Simulation summary

A neutral O self-interstitial (O_i) in bismuth oxyselenide in I4/mmm, #139 (25 atoms per supercell) was studied in HSE06@PBE, where its calculated maximum gap around the Fermi energy equals 1.081 eV and its calculated gap between the highest occupied and lowest unoccupied levels equals 1.081 eV.
Within PBEsol, a FePdNi(010) slab in Imm2, #44 (5.3 Å thick layer) is found to have an avg. NN distance r_NN of 2.479 Å, a slab thickness d between the centres of the outermost atoms of 3.648 Å and a min. internuclear distance of 2.440 Å.
In the lab, GaP0.6As0.4 (alloy, F-43m) shows a smallest direct gap of 2.16 eV (polycrystal, 1e+17 carriers per cm³, 300 K, electroreflectance). Within PBE, a Ga5P3As2(100) slab in I-4m2, #119 (5.9 Å thick layer) is found to have a calculated direct band gap of 0.848 eV.
In the lab, AlN (P63mc) shows a shear modulus of 126 GPa (ceramic, hot-pressed) and a Young's modulus of 345 GPa (bulk value). In the lab, AlN (wurtzite, P63mc) shows a Poisson's ratio of 0.239. aluminium nitride in F-43m, #216 was studied in MACE-MPA-0 (machine-learned potential), where its polycrystalline shear modulus in the Voigt-Reuss-Hill approximation equals 116.0 GPa, its Hill-averaged Young's modulus equals 293.1 GPa, its single-crystal elastic constant C11 equals 298.6 GPa, its single-crystal elastic constant C12 equals 160.4 GPa, its single-crystal elastic constant C44 equals 164.2 GPa and its isotropic Poisson ratio (VRH) equals 0.263.
Within PET-MAD-S 1.6 (machine-learned potential), the (110) surface of InN in F-43m (7.1 Å film) is found to have a surface energy of 1.49 J/m².
Within PBEsol, NaSnS2 in R-3m, #166 is found to have a volume per atom of 21.7 Å3/atom.
An atomically thin sheet of In6Se3Te2S in Cm, #8 (2-layer stack) was studied in revPBE+D3(BJ) (remark: doubtful: it includes the strain energy of another functional's geometry), where its cleaving energy equals 0.48 J/m².
Experiment gives PbS0.5Se0.5 (alloy, Fm-3m) a band gap of 0.33 eV (300 K). Pb2SSe in R-3m, #166 was studied in PW91, where its calculated energy band gap equals 0.27 eV.
L12 Ni3Pd was studied in PBE, where its electronic DOS in a window of about ±0.4 eV centered on the Fermi energy equals 1.464 states/eV per atom, its spin polarization near the Fermi level equals -67.04 % and its largest local magnetic moment (spin contribution) equals 0.759 Bohr magnetons.
Within PET-OMat-S (machine-learned potential), a CrFeNiCu(110) slab in P4mm, #99 (5.2 Å thick layer) is found to have a surface energy of 2.15 J/m².
Within PBE, the (010) surface of HfZrO4 in P21/m (7.1 Å film) is found to have an ionization energy of 5.78 eV.
Within vdW-DF2, a neutral Pt vacancy (site 1 of 2) in PtPd2NiSi4 in Pm (32-atom cell) is found to have an electronic DOS in a window of about ±0.4 eV centered on the Fermi energy of 0.294 states/eV per atom.
Within PW91, a neutral Pt vacancy in L12 MnPt3 in Pm-3m (32-atom cell) (remark: doubtful) is found to have a total spin moment per cell of 33.22 Bohr magnetons.
Ni2AlO4 in I41/amd, #141 was studied in HSE06 (remark: not the ground state), where its largest local magnetic moment (spin contribution) equals 1.475 Bohr magnetons.
Within PBE, the (001) surface of PdNiSi2 in P21 (13.9 Å film) (remark: doubtful: it includes the strain energy of another functional's geometry) is found to have a surface energy of 0.56 J/m².
In the lab, NiSi (Pnma) shows a work function of 4.82 eV. Within PBE, a B20 nickel monosilicide(001) slab in P213, #198 (4.5 Å thick layer) is found to have an E_vac − E_F of 4.82 eV.
an InGaAs2(11-20) slab in P3m1, #156 (6.2 Å thick layer) was studied in PBEsol, where its surface energy equals 0.53 J/m².
Within PBEsol, a neutral Sb vacancy (site 2 of 2) in Al4PAsSb2 in P1 (32-atom cell) is found to have an average outward breathing displacement of the defect's nearest neighbours of -0.274 Å and a largest displacement of a host atom of 0.893 Å.
A neutral In-site vacancy (V_In) (next to 3 P and 1 Sb) in In3Al3P2Sb4 in P3m1, #156 (36 atoms per supercell) was studied in LDA (remark: doubtful), where its total spin moment per cell equals 0.347 Bohr magnetons and its largest local magnetic moment (spin contribution) equals 0.071 Bohr magnetons.
PdIn in Pm-3m, #221 was studied in MACE-MPA-0 (machine-learned potential), where its volume per atom equals 17.8 Å3/atom.
A Cu-for-Zn substitution (Cu_Zn) in Mg3Zn2CdO6 in P31m, #157 (substitution level 1/6) was studied in r²SCAN, where its unit-cell edge length a equals 5.732 Å, its unit cell dimension c equals 5.257 Å, its average distance from the dopant site to its 4 nearest neighbors equals 1.970 Å and its per-atom volume change ΔV/V_0 equals -0.102 %.
zinc-blende TiC in F-43m was studied in HSE06, where its calculated energy band gap equals 1.10 eV.
Within r²SCAN, an As-for-Ge substitution (As_Ge) (next to 3 Ge and 1 Si) in SiGe in P21/m, #11 (+2% biaxial strain in the (001) plane (cubic {110}), 1 in 16 substituted) (remark: doubtful: it includes the strain energy of another functional's geometry) is found to have a ΔE_sub of 0.64 eV.
Within PBE+D3(BJ), an atomically thin sheet of Hf3SSe2Te3 in Cm, #8 (1 layer thick) is found to have an avg. NN distance r_NN of 2.694 Å, an out-of-plane distance between the outermost atoms of 3.425 Å, a unit-cell edge length a of 3.791 Å and a b of 19.71 Å.